Computed values

1. Zr3ZnIn2 [P4/mmm]: r²SCAN volume per atom 20.7 Å^3/atom
2. Ga<sub>6</sub>Ag<sub>2</sub>Pt<sub>7</sub>PdLa<sub>4</sub> [#121]: PET-OMat-S (machine-learned potential) volume per atom 20.2 Å^3/atom
3. Ga<sub>4</sub>HgP<sub>4</sub>Se [#160]: PET-OMat-S (machine-learned potential) volume per atom 22.4 Å^3/atom
4. L12 Ru<sub>3</sub>Nb [#221]: HSE volume per atom 14.2 Å^3/atom
5. CdMgKCsSb<sub>2</sub> [#25]: HSE volume per atom 35.3 Å^3/atom
6. MoTa<sub>9</sub> [#12]: MACE-MPA-0 (machine-learned potential) volume per atom 18.0 Å^3/atom
7. SrLa2SnO6 [P21/c]: MACE-MPA-0 (machine-learned potential) volume per atom 16.2 Å^3/atom
8. Al<sub>6</sub>NiCu<sub>3</sub>Co<sub>2</sub> [#6]: r²SCAN volume per atom 12.1 Å^3/atom
9. Ag<sub>2</sub>CaSrF<sub>8</sub> [#97]: GGA-PBEsol volume per atom 14.4 Å^3/atom
10. ZnCdSn2As4 [I-4]: rev-vdW-DF2 volume per atom 28.0 Å^3/atom
11. Al<sub>4</sub>Pt<sub>2</sub>Ir [#12]: HSE volume per atom 15.1 Å^3/atom
12. RhSr<sub>2</sub>BaO<sub>5</sub> [#71]: r²SCAN volume per atom 15.1 Å^3/atom
13. Si<sub>3</sub>Ge<sub>2</sub>C<sub>3</sub> [#5]: GFN1-xTB (tight binding) volume per atom 14.2 Å^3/atom
14. Pb4ZnCdSn2Te8 [I4/mmm]: PET-OMat-S (machine-learned potential) volume per atom 33.2 Å^3/atom
15. As<sub>2</sub>Se<sub>3</sub> [#12]: rev-vdW-DF2 volume per atom 24.1 Å^3/atom [experimental value: volume 23.13 Å³/atom (diffraction)]
16. Ru<sub>4</sub>NbY<sub>3</sub> [#123]: r²SCAN volume per atom 18.5 Å^3/atom
17. V<sub>2</sub>NbTa<sub>4</sub> [#11]: GGA-PBEsol volume per atom 16.3 Å^3/atom
18. CoSiGe [#216]: r2SCAN+rVV10 volume per atom 13.4 Å^3/atom
19. Ca2YAgSe4 [P2/m]: PET-OMAD-S (machine-learned potential) volume per atom 24.2 Å^3/atom
20. Zr4AgZn [P4/mmm]: GGA-PBEsol volume per atom 20.1 Å^3/atom
21. Zr<sub>2</sub>HfO [#15]: MACE-MPA-0 (machine-learned potential) volume per atom 18.0 Å^3/atom
22. MnCrV<sub>2</sub> [#225]: PET-OMat-S (machine-learned potential) volume per atom 12.1 Å^3/atom
23. SnAl<sub>3</sub>PdMg<sub>3</sub>Ge [#174]: vdW-DF3-opt2 volume per atom 18.8 Å^3/atom
24. VLaO<sub>4</sub> [#88]: r²SCAN volume per atom 13.5 Å^3/atom [experimental value: VLaO4 (P21/c): volume 13.91 Å³/atom (diffraction)]
25. Li<sub>3</sub>FrS<sub>2</sub> [#164]: r²SCAN volume per atom 33.0 Å^3/atom
26. Cs<sub>2</sub>SiF<sub>2</sub>Br<sub>2</sub>Cl<sub>2</sub> [#69]: GGA-PBEsol volume per atom 29.2 Å^3/atom
27. TiWSiGe<sub>3</sub> [#5]: revTPSS volume per atom 14.7 Å^3/atom
28. AlPd<sub>6</sub>Ba<sub>2</sub>Sb [#166]: r²SCAN volume per atom 23.4 Å^3/atom
29. AgMo<sub>4</sub>Nb<sub>2</sub>Ti [#12]: GGA-PBEsol volume per atom 16.0 Å^3/atom
30. Bi<sub>2</sub>GaAlO<sub>8</sub> [#71]: MACE-MPA-0 (machine-learned potential) volume per atom 12.1 Å^3/atom
31. Ga<sub>2</sub>AlIn<sub>3</sub>As<sub>3</sub>Sb<sub>3</sub> [#157]: GGA-PBEsol volume per atom 28.5 Å^3/atom
32. PtSn<sub>2</sub>S<sub>6</sub> [#12]: r2SCAN+D3(BJ) volume per atom 21.6 Å^3/atom